First-principles data

Pd by revTPSS → elastic stiffness coefficient c44 83.32 GPa, Poisson's ratio from the Hill-averaged bulk and shear moduli 0.378, speed of sound (longitudinal, polycrystalline) 4.816 km/s, transverse sound velocity v_t of the polycrystalline aggregate 2.131 km/s, Debye temperature (elastic) 293.0 K [measured: C44 = 72 GPa (fcc, 300 K), Poisson's ratio = 0.39 (296 K, annealed), longitudinal speed of sound = 4540 m/s, or 4.54 km/s (fcc, 293 K), transverse speed of sound = 1932 m/s (polycrystal, 293 K), Debye temperature = 275 K (fcc, calorimetric, approximate)]
B2 CoAl (Pm-3m) by r2SCAN → elastic stiffness coefficient c44 164.0 GPa, Poisson's ratio from the Hill-averaged bulk and shear moduli 0.230, speed of sound (longitudinal, polycrystalline) 7.749 km/s, transverse sound velocity v_t of the polycrystalline aggregate 4.587 km/s, Debye temperature (elastic) 673.7 K [measured: Debye temperature = 630 K (calorimetric, adiabatic low-temperature calorimetry)]
Pd8PI (P-4, tetragonal) by PET-MAD-S 1.6 (machine-learned potential) → elastic stiffness coefficient c44 33.75 GPa
Sn3HfSe8 (R-3m, rhombohedral) by MACE-MPA-0 (machine-learned potential) → elastic stiffness coefficient c44 14.37 GPa, Poisson's ratio from the Hill-averaged bulk and shear moduli 0.258, speed of sound (longitudinal, polycrystalline) 2.958 km/s, transverse sound velocity v_t of the polycrystalline aggregate 1.690 km/s, Debye temperature (elastic) 183.9 K
AlBAs2 (P-4m2, tetragonal) by PET-OMAD-S (machine-learned potential) → elastic stiffness coefficient c44 62.46 GPa, Poisson's ratio from the Hill-averaged bulk and shear moduli 0.260, calculated Vickers hardness (empirical relation) 7.834 GPa, speed of sound (longitudinal, polycrystalline) 6.088 km/s, transverse sound velocity v_t of the polycrystalline aggregate 3.467 km/s, Debye temperature (elastic) 437.4 K
MgSiPAs (R3m, rhombohedral) by PET-MAD-S 1.6 (machine-learned potential) → elastic stiffness coefficient c44 21.99 GPa, Poisson's ratio from the Hill-averaged bulk and shear moduli 0.322, speed of sound (longitudinal, polycrystalline) 5.476 km/s, transverse sound velocity v_t of the polycrystalline aggregate 2.804 km/s, Debye temperature (elastic) 330.9 K
Sc3C2Cl (P-3m1) by PET-OMAD-S (machine-learned potential) → elastic stiffness coefficient c44 56.75 GPa
hexagonal close-packed Ti by PET-OMat-S (machine-learned potential) → elastic stiffness coefficient c44 45.93 GPa, Poisson's ratio from the Hill-averaged bulk and shear moduli 0.271, speed of sound (longitudinal, polycrystalline) 6.375 km/s, transverse sound velocity v_t of the polycrystalline aggregate 3.572 km/s, Debye temperature (elastic) 457.5 K [measured: C44 = 46.7 GPa (single crystal, 300 K), Poisson's ratio = 0.32 (commercially pure), longitudinal speed of sound = 6.1 km/s (isotropic), transverse speed of sound = 3092 m/s (hcp, polycrystal), Debye temperature = 420 K (compiled low-temperature limit)]
SnPbTe2 (P4/mmm, tetragonal) by PW91 → elastic stiffness coefficient c44 15.36 GPa, Poisson's ratio from the Hill-averaged bulk and shear moduli 0.236, speed of sound (longitudinal, polycrystalline) 3.277 km/s, transverse sound velocity v_t of the polycrystalline aggregate 1.925 km/s, Debye temperature (elastic) 195.8 K [measured: Pb0.50Sn0.50Te (alloy, NaCl structure, Fm-3m): Debye temperature = 181.7 K (from elastic constants, from room-temperature elastic constants)]
KPb2PCl2 (P-6m2) by PET-MAD-S 1.6 (machine-learned potential) → elastic stiffness coefficient c44 17.67 GPa
Zn2SeTe (P3m1, trigonal) by PET-OMat-S+D3(BJ) (machine-learned potential) → elastic stiffness coefficient c44 16.33 GPa
RuMnAl2 (P4/mmm) by SevenNet-0 (machine-learned potential) → elastic stiffness coefficient c44 102.6 GPa, Poisson's ratio from the Hill-averaged bulk and shear moduli 0.269, speed of sound (longitudinal, polycrystalline) 5.280 km/s, transverse sound velocity v_t of the polycrystalline aggregate 2.968 km/s, Debye temperature (elastic) 413.7 K